When MoGeSi in I4mm is calculated with BLYP (remark: doubtful: it includes the strain energy of another functional's geometry), the formation energy is 0.1 eV per atom.
We ran PET-OMat-S (machine-learned potential) on Ge substituting for Al in ScAlCl6 in R-3 (1 in 4) and found that its substitution energy is 3.2 eV.
We ran HSE06@PBE on the (010) surface of NaLiAl2O4 in C2/m (5.7 Å film) and found that its electron affinity is 1.7 eV.
When ZnCd3S3Se in Amm2, No. 38 is calculated with DFT-r2SCAN, the bulk modulus is 61 GPa.
We ran DFT-PBEsol on a two-dimensional (2D) nanosheet of Sn2SSe in Amm2, No. 38 (2-layer-thick film) and found that its theoretical smallest direct gap is 0.684 eV.
When Si2CGe in R3m, No. 160 is calculated with DFT-PBE, the density of states within about 0.4 eV of the Fermi level is 0.193 states/eV per atom.
We ran DFT-r2SCAN on the (100) surface of BaSrF4 in P4/nmm (4.2 Å film) and found that its ionization potential is 7.2 eV.
We ran PBEsol+D3 on the (110) surface of AlSb in F-43m (13.1 Å film) and found that its electron affinity is 4.3 eV. In the lab, it shows an electron affinity of 3.65 eV (single crystal, (110) face, photoelectric threshold minus gap).
We ran PET-OMat-S (machine-learned potential) on the point defect W_{Ta} (next to 4 Nb and 4 Ta) in Ta3Nb in Fm-3m, No. 225 (on 1 of 24 sublattice sites) and found that its substitution energy is -0.1 eV.
When the point defect Se_{Cl} in vacancy-ordered double perovskite cesium hexachlorotungstate(IV) in Fm-3m, No. 225 (on 1 of 24 sublattice sites) is calculated with DFT-PBEsol (remark: doubtful), the density of states within about 0.4 eV of the Fermi level is 0.700 states/eV per atom.
When the (100) facet of Ga5P2As2Sb in I-4m2, No. 119 (4.0 Å thick layer) is calculated with PET-OMat-S (machine-learned potential), the surface energy is 0.4 J/m².
We ran DFT (LDA) on the point defect Zn_{Al} in AlPS4 (aluminum thiophosphate) in P-42c, No. 112 (on 1 of 4 sublattice sites) (remark: doubtful) and found that its net spin moment of the cell is 0.000 μB and its largest spin moment on one atom is 0.000 μB.
When MgMnRh4O8 in F-43m, No. 216 is calculated with DFT-PBE, the volume is 12 Å³ per atom.
When MgSn in Pmmn, No. 59 is calculated with MACE-MPA-0 (machine-learned potential), the volume is 25 Å³ per atom.
We ran DFT-PBEsol on Ti2NbTaAl8 in Cm, No. 8 and found that its volume is 16 Å³ per atom.
We ran DFT-PBE on GdEuO2 in R3m and found that its lowest optical phonon at the zone centre (negative if imaginary) is 69.92 cm⁻¹.
When the (110) facet of CrTi3ZrN5 in I4mm, No. 107 (4.3 Å thick layer) is calculated with DFT-PBEsol, the net magnetic moment is 0.2 μB per atom.
When the point defect Zn_{In} in a sheet of InGa3Se4 (on 1 of 4 sublattice sites) is calculated with DFT-HSE06 (remark: doubtful), the electron affinity is 5.2 eV.
When the (100) facet of Al3PAs2 in I-4m2, No. 119 (4.0 Å thick layer) is calculated with PBEsol+D3(BJ) (remark: doubtful: it includes the strain energy of another functional's geometry), the surface energy is 1.0 J/m².
We ran HSE06@PBE on K2PtF6 (potassium hexafluoroplatinate(IV)) in P-3m1, No. 164 and found that its theoretical widest gap near the Fermi level is 4.849 eV and its theoretical gap between filled and empty levels is 4.849 eV.
We ran DFT-PBE on Li2TaNbO6 in R-3, No. 148 and found that its hole mass (harmonic mean over directions) is 1.868 m_e, its shear modulus (Hill average) is 98.52 GPa, its Young's modulus (Hill average) is 240.5 GPa, its elastic constant C11 is 264.6 GPa, its elastic constant C12 is 50.41 GPa and its elastic constant C13 is 97.85 GPa.
We ran PBEsol+D3(BJ) on the (11-20) facet of CuPt-ordered Ga2PAs (5.9 Å thick layer) and found that its electron affinity is 4.9 eV.
We ran DFT-PBE on the (110) facet of B2 cobalt aluminide (9.9 Å thick layer) and found that its work function is 4.9 eV.
When a neutral C vacancy (next to 3 Si and 1 Sn) in GeSi2C2Sn in Cm (36-atom cell) is calculated with DFT-PBEsol, the density of states within about 0.4 eV of the Fermi level is 0.147 states/eV per atom.
We ran DFT-r2SCAN on PbSnTe2 in P4/mmm, No. 123 and found that its theoretical band gap is 0.2 eV.
We ran DFT-PBEsol on HfWCo in Fmmm, No. 69 and found that its density of states within about 0.2 eV of the Fermi level is 0.791 states/eV per atom.
We ran DFT-PBE on the (001) facet of SnGeO4 in P21/c, No. 14 (7.7 Å thick layer) and found that its ionization potential is 7.2 eV.
When the (001) facet of HfZr2CN2 in Immm, No. 71 (14.7 Å thick layer) is calculated with DFT-PBE, the work function is 2.4 eV.
When the (10-10) facet of beta-diplatinum silicide (22.5 Å thick layer) is calculated with DFT (LDA), the density of states within about 0.2 eV of the Fermi level is 0.245 states/eV per atom.
When BAs (boron arsenide) in I-4m2, No. 119 (ε_biaxial = -0.8%, strain plane (001)) is calculated with DFT-PBEsol, the theoretical widest gap near the Fermi level is 1.022 eV and the theoretical gap between filled and empty levels is 1.022 eV. In the lab, unstrained BAs (zincblende, F-43m) shows a band gap of 1.83 eV (single crystal, UV-Vis transmission).
When the (100) facet of MgZn2SeTe2 in Imm2, No. 44 (4.3 Å thick layer) is calculated with DFT-PBEsol, the electron affinity is 3.2 eV.
When the point defect v_{Ge}^0 (next to 3 Ge and 1 Si) in Sn3SiGe4 in P3m1, No. 156 (32-atom simulation cell, with respect to the elemental phases) is calculated with PET-OMat-S (machine-learned potential), the formation energy is 2.1 eV.